First-principles data

Measurements on SnO (P4/nmm) find a = 3.79, c = 4.83 Å (romarchite) and a density of 6.45 g/cm³ (tP4). PBE+D3(BJ) predicts that alpha-tin(II) oxide has a lattice constant a of 3.838 Å, a lattice constant c of 4.760 Å, a density of 6.383 g/cm³ and a mean distance to the nearest neighbour of 2.241 Å.

GGA-PBE gives TiW₂TaSi₄ in Pmm2 a lattice constant a of 3.020 Å, a lattice constant b of 7.754 Å, a lattice constant c of 5.212 Å, a density of 9.646 g/cm³ and a mean distance to the nearest neighbour of 2.578 Å.

PBE+D3(BJ) predicts that MnBi2Se2Te2 in R3m (+1% biaxial strain in the (0001) plane) has a lattice constant a of 4.204 Å, a lattice constant c of 38.56 Å, a density of 7.480 g/cm³, a mean distance to the nearest neighbour of 2.877 Å, a shortest distance from Bi to its first shell of neighbours of 2.876 Å and a longest distance from Bi to its first shell of neighbours of 3.224 Å.

As measured, Pt2Si3 (P63/mmc) has a = 3.841, c = 11.924 Å (film, X-ray diffraction). GGA-PBE gives Pt₂Si₃ in P6₃/mmc a lattice constant a of 3.939 Å, a lattice constant c of 12.09 Å, a density of 9.699 g/cm³, a mean distance to the nearest neighbour of 2.478 Å, a shortest distance from Si to its first shell of neighbours of 2.434 Å and a longest distance from Si to its first shell of neighbours of 2.652 Å.